ordered Mg0.25Zn0.75S in P-43m, -1.5% (001) biaxial strain by M06-HF => calculated lowest direct bandgap 8.472 eV [observed: Mg0.25Zn0.75S (alloy, P63mc): band gap 3.95 eV (film, 300 K, optical transmission)]
YCuHfS4 in Imma, cell parameters taken from ScCuHfS4 by HSE => calculated lowest direct bandgap 0.753 eV
fluorite calcium fluoride by LDA (VWN) => calculated lowest direct bandgap 7.250 eV [observed: smallest direct gap 12.1 eV (far-UV reflectance)]
ordered Sc0.5Al0.5N in C2/m, +2% strain along [100], no Poisson relaxation by HSE => calculated lowest direct bandgap 2.744 eV
InGa3Al2N6 in P-4m2 by HSE => calculated lowest direct bandgap 2.687 eV
lanthanum lutetium oxide (LaLuO3) in Pnma, uniaxially strained by +2% along [100] by PBEsol+D3(BJ) => calculated lowest direct bandgap 4.071 eV [observed: unstrained LaLuO3 (perovskite, Pnma): optical gap 5.6 eV]
MgCdZnO3 in Cm by AM05+U => calculated lowest direct bandgap 1.203 eV
ordered Si0.5Ge0.5 in P-3m1 by HSEsol => calculated lowest direct bandgap 0.733 eV
GaAl2BN4 in I-4 by HSE => calculated lowest direct bandgap 4.365 eV
rubidium hydrosulfide (RbHS) in Cmcm, -1% (001) biaxial strain by RS-DDH => calculated lowest direct bandgap 5.654 eV
chalcopyrite-type zinc tin antimonide, uniaxially strained by -3% along [110] by HSE => calculated lowest direct bandgap 0.362 eV [observed: unstrained ZnSnSb2 (chalcopyrite, I-42d): band gap 0.4 eV]
ordered Lu2In0.5Ga0.5N3 in P2/m by HSE => calculated lowest direct bandgap 2.139 eV